Computed values

compound	symmetry	theory	remark	volume per atom [Å³/atom]	expt.
wurtzite MgTe	-	PET-OMAD-S (machine-learned potential)	-	33.3	volume 32.42 Å³/atom (diffraction)
In₅GaAl₄P₁₀	Pm	PBEsol	-	22.8	-
NiS₂	Pnma	PBE	-	15.5	NiS2 (Pa-3): volume 15.32 Å³/atom (295 K, diffraction)
KAlTe₂	I4/mcm	PBEsol	-	31.1	-
TaAg	P4/nmm	PET-MAD-S 1.6 (machine-learned potential)	-	17.6	-
Ba₂SnTiO₆	P4/mmm	PBEsol	-	13.4	-
MgCd2Te2S	Imm2	PET-MAD-S 1.6 (machine-learned potential)	-	30.8	-
WMo₂	Cmmm	PET-OMAD-S (machine-learned potential)	-	15.5	-
stishovite (SiO₂)	P4₂/mnm	PET-OMat-S (machine-learned potential)	-	8.1	volume 7.77 Å³/atom (diffraction)
beta-Mg₂P₂O₇	C2/m	MACE-MPA-0 (machine-learned potential)	-	11.0	volume 10.69 Å³/atom (diffraction)
CsRbGeF₆	F4̄3m	PBE	-	20.3	-
Ag	Cmcm	EAM (force field)	-	17.2	Ag (Fm-3m): volume 17.05 Å³/atom (293 K, diffraction)
CsBiF₆	R3̄	PET-MAD-S 1.6 (machine-learned potential)	-	19.0	volume 18.78 Å³/atom (diffraction)
TiWO₄	Pc	PBEsol	-	9.9	-
In₂ScGa₃N₆	Cm	MACE-MPA-0 (machine-learned potential)	-	13.6	-
Ru₂NiPt₃Al₆	Cm	PET-OMat-S (machine-learned potential)	-	13.8	-
HfSiTe4	Cmc21	PBE+D3(BJ)	-	27.3	-
WSeS	C2/m	r2SCAN+D3(BJ)+SOC	-	19.3	-
Ca2Au2Pb	P4/mbm	LDA	-	23.3	volume 24.72 Å³/atom (293 K, diffraction)
ordered Zr₀.₂₅Ti₀.₇₅O₂	C222	LDA+U	-	12.1	-
Sr₂HfZrO₆	I4/m	PBEsol	-	13.6	-
InGaAl2P3As	Ima2	PET-OMAD-S (machine-learned potential)	-	22.1	-
body-centered cubic Ba	-	PET-MAD-S 1.6 (machine-learned potential)	-	63.0	volume 63.44 Å³/atom (300 K, diffraction)
sulvanite-type Cu₃TaS₄	P4̄3m	PBE	-	21.5	-
ordered ZnSe₀.₅Te₀.₅	R3m	PET-MAD-S 1.6+D3(BJ) (machine-learned potential)	-	25.1	-
ordered InTe₀.₅Se₀.₅	Pmn2₁	PBE	-	31.6	-
YSc₄N₅	C2/m	PBE	-	12.2	-
Ti6MoWC2N2	C2	PET-MAD-S 1.6 (machine-learned potential)	-	12.6	-
Cs₂AgInBr₃Cl₃	Fmm2	PET-OMat-S+D3(BJ) (machine-learned potential)	-	31.3	-
CsErSe₄	P4/nbm	PBEsol	not the ground state	28.2	-
In	I4/mmm	PBE	-	27.4	volume 26.02 Å³/atom (diffraction)
FeCoNiAl	P4mm	PBEsol	-	11.4	-